Computed values

nickel gallium sulfide Ni2Ga2S5 in P63/mmc, no. 194 / PET-OMat-S (machine-learned potential) (remark: doubtful: it includes the strain energy of another functional's geometry) / formation energy -0.47 eV per atom
SrOsFeSe6 in P-31m / DFT-PBEsol (remark: not the ground state; doubtful: the cells may differ in a second way, such as a distortion that only some of them made, so their differences needn't come from the stated change) / maximum local spin moment 1.000 Bohr magnetons
lithium calcium silver chloride LiCa2AgCl6 in R3, no. 146, P = 1 GPa / N12 / CBM effective mass 0.57 m_0
TaAg in P4/mmm / DFT (LDA) / N(E) within ~0.2 eV of E_F 0.875 states/eV per atom / ⟨v_F⟩ 5.707 10⁵ m/s
C10H7N3 in P-1, no. 2 / r2SCAN+D3(BJ) / volume 10.1 A^3/atom; vs experiment: volume 10.36 Å³/atom (114 K, diffraction)
C12H14N4O6Zn in P-1, no. 2, P = 1 GPa / r2SCAN+D3(BJ) / lowest q = 0 optical phonon frequency ν_opt (minus sign if imaginary) 39.17 1/cm
Al2 S1 Se2 in I41md, no. 109 / DFT-PBEsol / volume 26.8 A^3/atom
ordered Mg0.5Cd0.5Te in Amm2, no. 38, uniaxial strain ∥ [010]: +3%, transverse dimensions constant / SOGGA / optical transition energy (median) 4.411 eV / strain energy per atom 2.509 meV per atom / axial stress under uniaxial loading (tensile positive) 0.898 GPa
molybdenum iridium oxide Mo2IrO6 in P-3m1, no. 164 / rMS-RPBEl (remark: not the ground state) / volume 10.1 A^3/atom
CoNiFe6 intermetallic in Cmmm, no. 65 / PBEsol+DMFT / largest paramagnetic-state d-shell local moment at long times 2.067 Bohr magnetons / maximum short-time (τ = 0) d-shell moment 2.494 Bohr magnetons
yttrium nickel telluride Y5NiTe4 in I4/m, no. 87 / DFT-PBEsol / elastic tensor component C33 160.6 GPa / elastic tensor component C44 22.20 GPa / isotropic Poisson ratio (VRH) 0.279 / speed of sound (longitudinal, polycrystalline) 4.135 km/s / speed of sound (shear waves, polycrystal) 2.289 km/s / Debye temperature from elastic constants 253.2 K
RbNaPb2Bi2 intermetallic in P3m1, no. 156, lattice fixed to that of RbNaPb2Sb2 / sX-LDA / calculated band gap 0.00 eV
BaRhTeO6 in P312 / optPBE-vdW / spin polarization near the Fermi level -86.43 % / maximum local spin moment 0.569 Bohr magnetons
Pb2 S1 Sn1 Te2 in I4/mmm, no. 139 / SevenNet-0 (machine-learned potential) / polycrystalline shear modulus in the Voigt-Reuss-Hill approximation 17.34 GPa / Hill-averaged Young's modulus 44.76 GPa / elastic tensor component C11 56.24 GPa / elastic tensor component C12 34.95 GPa / elastic tensor component C13 13.93 GPa / elastic tensor component C33 82.21 GPa
strontium cobalt gallium oxide SrCoGaO6 in P-31c, no. 163 / WC / calculated band gap 0.00 eV
Co5Ni intermetallic in Cmmm, no. 65 / PBEsol+DMFT / largest paramagnetic-state d-shell local moment at long times 0.954 Bohr magnetons / maximum short-time (τ = 0) d-shell moment 1.664 Bohr magnetons / quasiparticle mass enhancement 2.485
La4 N2 O3 in C2/m, no. 12, (001) in-plane biaxial strain of +1.6% / DFT-PBEsol / strain energy per atom 4.009 meV per atom / avg. in-plane stress (+ = tension) 2.186 GPa
Y3AuIn5 in P-62m / DFT (r2SCAN) (remark: without LO-TO splitting) / ω_max(Γ) 163 1/cm
TiNi2Pt intermetallic in P4/mmm, no. 123, (001) in-plane biaxial strain of -3% / EAM (force field) / volume 13.0 A^3/atom
niobium fluoride NbF5 in P4/n, no. 85, P = 1.5 GPa / HSE06+D3 / calculated minimum direct band gap 7.165 eV
Hf8Ru3Pt in P4/mmm / PET-OMat-S (machine-learned potential) / volume 18.8 A^3/atom
sodium copper sulfide NaCu4S4 in P-3m1, no. 164 / AM05 / formation energy -0.37 eV per atom
ordered In0.875Al0.125Sb in Amm2, no. 38 / vdW-DF3-opt1 / calculated band gap 0.00 eV
zirconium nickel silicide ZrNi2Si2 in I4/mmm, no. 139, (100) in-plane biaxial strain of +2% / DFT-PBEsol / volume 13.7 A^3/atom; vs experiment: unstrained ZrNi2Si2 (I4/mmm): volume 13.61 Å³/atom (diffraction)
Zn2AlNS2 in Cmc21 / GW (G0W0 from r2SCAN) / calculated band gap 3.90 eV
cesium lithium manganese iodide Cs2LiMnI6 in P-3m1, no. 164 / HSEsol / maximum local spin moment 4.317 Bohr magnetons
iridium germanide IrGe in P213, no. 198 / MACE-MPA-0 (machine-learned potential) / volume 14.7 A^3/atom; vs experiment: IrGe (Pnma): volume 15.37 Å³/atom (diffraction)
In3 K1 Sb2 Te2 in P-4m2, no. 115 / B3LYP / calculated minimum direct band gap 1.103 eV
MnTiZr6 intermetallic in P-6m2, no. 187 / DFT-PBEsol / N(E) within ~0.2 eV of E_F 1.127 states/eV per atom / spin polarization near the Fermi level 20.81 % / maximum local spin moment 3.398 Bohr magnetons
S2 Se4 V2 W1 in P3m1, no. 156 / rev-vdW-DF2 / volume 19.8 A^3/atom
β-PbO in Pbcm, +1.6% uniaxial strain along [001] / DFT (LDA) (remark: doubtful) / hole effective mass m_h* harmonically averaged over directions 5.334 m_0
CoAu3Ta4 intermetallic in P-3m1, no. 164 / DFT-PBEsol / N(E) within ~0.2 eV of E_F 0.717 states/eV per atom